Compound & Space group & System & experiment & Functional & Remark & Result \\
\hline
ReVS3Te & P3m1 & - & - & vdW-DF2 & doubtful: it includes the strain energy of another functional's geometry & energy of formation -0.38 eV per atom \\
ordered PbS$_{0.5}$Se$_{0.5}$ & R$\bar{3}$m, No. 166 & +1% biaxial strain in the (0001) plane & - & r²SCAN & - & energy relative to the unstrained cell 1.288 meV/atom; mean in-plane stress, positive in tension 0.775 GPa \\
ordered Sc$_{0.5}$In$_{0.5}$N & R$\bar{3}$m, No. 166 & +2.4% uniaxial strain along [1-100] & - & GGA-PBE & - & static permittivity 58.3 \\
Al$_5$GaSb$_6$ & P3m1, No. 156 & - & - & GGA-PBE & - & hole mass (harmonic mean over directions) 0.122 m_e \\
Al$_4$CuZr & Cmme, No. 67 & - & - & LDA & - & density of states within about 0.4 eV of the Fermi level 0.546 states/eV per atom \\
CaF2-type Ga$_2$Pt & - & - & - & GGA-PBE & - & density of states within about 0.2 eV of the Fermi level 0.427 states/eV per atom; mean Fermi velocity 9.727 10⁵ m/s; shear modulus (Hill average) 19.82 GPa; Young's modulus (Hill average) 56.09 GPa; elastic constant C11 130.6 GPa; elastic constant C12 99.74 GPa \\
Mg2OsH6 & Fm-3m & +2% biaxial strain in the (111) plane & - & HSE06@PBE & - & calculated smallest direct gap 4.565 eV \\
In2PAs & P-4m2 & +0.8% biaxial strain in the (110) plane & - & GFN1-xTB (tight binding) & - & energy relative to the unstrained cell 0.627 meV/atom; mean in-plane stress, positive in tension 0.467 GPa \\
AlSb & I-4m2 & - & AlSb (F-43m): volume = 28.86 Å³/atom (diffraction) & LDA & - & volume 22.4 Å³ per atom \\
MnCaN$_2$ & P6$_3$/mmc, No. 194 & - & - & GGA-PBE & - & volume 10.9 Å³ per atom \\
ZnHg$_5$S$_5$Se & P2, No. 3 & on the lattice of Cd5ZnS5Se & - & GGA-PBEsol & - & calculated band gap 0.00 eV \\
SnGeSi2O8 & Pmmm & - & - & WC & - & calculated band gap 1.52 eV \\
ScIrAs & P-62m & - & - & LDA & - & volume 15.9 Å³ per atom \\
ordered RuGe$_{0.25}$Si$_{0.75}$ & R3, No. 146 & -1% biaxial strain in the (0001) plane & - & HSE06@PBE & doubtful: the step to a band edge, which was taken from another method's bands, may not hold here & calculated smallest direct gap 0.299 eV \\
InBSb$_2$ & R3m, No. 160 & - & - & LDA & - & density of states within about 0.2 eV of the Fermi level 0.201 states/eV per atom; mean Fermi velocity 4.583 10⁵ m/s \\
AuSbSSe & Amm2, No. 38 & - & - & GGA-PBEsol & - & volume 21.2 Å³ per atom \\
rock-salt calcium telluride & Fm$\bar{3}$m, No. 225 & -1% uniaxial strain along [001] & - & PET-MAD-S 1.6 (machine-learned potential) & - & lowest optical phonon at the zone centre (negative if imaginary) 155.0 cm⁻¹ \\
ordered GaTe$_{0.5}$Se$_{0.5}$ & - & 2D sheet, +2% uniaxial strain along a shortest lattice vector, other dimensions held & - & HSE06@PBE & doubtful & ionization potential 6.03 eV \\
KCu2NbSe4 & Ama2 & - & - & r²SCAN & doubtful & hole mass (harmonic mean over directions) 0.959 m_e \\
Ti3CN2 & P-3m1 & +1.5% biaxial strain in the (0001) plane & - & CHGNet 0.3.0 (machine-learned potential) & without LO-TO splitting & top optical phonon 570 cm⁻¹ \\
ordered Ga$_{1.5}$Al$_{0.5}$BN$_3$ & Amm2, No. 38 & at 2 GPa & - & HSE06@PBE & - & calculated band gap 3.39 eV \\
Cd$_3$S$_2$Te & P3m1, No. 156 & - & - & GGA-PBE & - & energy of formation -0.55 eV per atom \\
tungsten triselenide & P4/ncc, No. 130 & - & - & r²SCAN & doubtful: it includes the strain energy of another functional's geometry & energy of formation -0.14 eV per atom \\
Mo$_2$Ta & P$\bar{3}$m1, No. 164 & - & - & MACE-MPA-0 (machine-learned potential) & - & energy of formation -0.11 eV per atom \\
rock-salt GeC & Fm-3m & - & - & PBE+D3(BJ) & - & volume 10.2 Å³ per atom \\
V6OsGe & Pm-3 & -1.5% uniaxial strain along [110] & - & GGA-PBE & - & density 8.724 g/cm³; mean distance to the nearest neighbour 2.425 Å; shortest distance from Ge to its first shell of neighbours 2.646 Å; longest distance from Ge to its first shell of neighbours 2.683 Å; mean transverse strain 0.480 % \\
BiSbO2Te2 & Cmmm & at 6 GPa & - & optB88-vdW & - & volume 23.4 Å³ per atom \\
zinc-blende Si$_{0.5}$Sn$_{0.5}$ & - & at 2 GPa & - & LDA & - & calculated smallest direct gap 0.681 eV \\
ordered Hf$_{0.25}$Zr$_{0.5}$Ti$_{0.25}$O$_2$ & Amm2, No. 38 & - & - & GGA-PBEsol & - & energy of formation -3.40 eV per atom \\
Si2N2O & Cmc21 & - & - & PBE+D4 & - & calculated smallest direct gap 5.865 eV \\
SnGePb12 & R3m & - & - & GGA-PBE & - & density of states within about 0.4 eV of the Fermi level 0.298 states/eV per atom \\
ordered Ba$_{0.5}$Sr$_{0.5}$TiO$_3$ & P4/mmm, No. 123 & - & Ba0.5Sr0.5TiO3 (alloy, Pm-3m): optical gap = 3.96 eV (film) & HSE06 & - & calculated band gap 3.21 eV \\